Computed values

When C<sub>2</sub>TaZr [#166] (1:1 superlattice) is calculated with DFT (LDA), the volume is 11 Å³/atom.
When PbS<sub>3</sub>Th [#11] is calculated with MACE-MPA-0+D3(BJ) (machine-learned potential), the volume is 25 Å³/atom.
We ran SevenNet-0 (machine-learned potential) on La<sub>2</sub>N<sub>2</sub>Ni<sub>2</sub>SiSn [#99] (1:1 superlattice) and found that its volume is 17 Å³/atom.
When LaNNiSn [#129] is calculated with DFT (r2SCAN), the volume is 18 Å³/atom.
When Zr2InAl [Cmmm] is calculated with DFT (PBEsol), the volume is 20 Å³/atom.
When AsGeMgSb [#81] (2:2 superlattice) is calculated with SG4, the volume is 27 Å³/atom.
When Heusler Co<sub>2</sub>GaNb is calculated with SCAN, the volume is 13 Å³/atom. When it is measured, the volume is 13.17 Å³/atom (diffraction).
When NiTi<sub>2</sub> [#139] is calculated with DFT (PBEsol), the volume is 14 Å³/atom. In experiments on NiTi2 (Fd-3m), the volume is 15.11 Å³/atom (diffraction).
When AlBGa<sub>2</sub>P<sub>3</sub>Sb [#156] (2:2 superlattice) is calculated with DFT (r2SCAN), the volume is 20 Å³/atom.
We ran PET-OMat-S (machine-learned potential) on tetragonal CuLiRu2Sc4 [No. 129] (2 + 2 superlattice) and found that its volume is 17 Å³/atom.
We ran hybrid DFT (HSE06) on BaSrO2 [P-6m2] (1 + 1 superlattice) and found that its volume is 19 Å³/atom.
When Pd<sub>2</sub>Pt<sub>2</sub>W [#12] is calculated with DFT (r2SCAN), the volume is 15 Å³/atom.
We ran SCAN on BCNi<sub>2</sub> [#38] (1:1 superlattice) and found that its volume is 8 Å³/atom.
When tetragonal scheelite bismuth vanadium tetraoxide is calculated with LDA+U, the volume is 12 Å³/atom. Measurements on BiVO4 (Pbcn) find a volume of 13.51 Å³/atom (diffraction).
We ran DFT (PBEsol) on AgPtCu2 [P2/m] (3 + 3 superlattice) and found that its volume is 14 Å³/atom.
When GeSiY [#191] (2:2 superlattice) is calculated with PET-OMAD-S (machine-learned potential), the volume is 20 Å³/atom.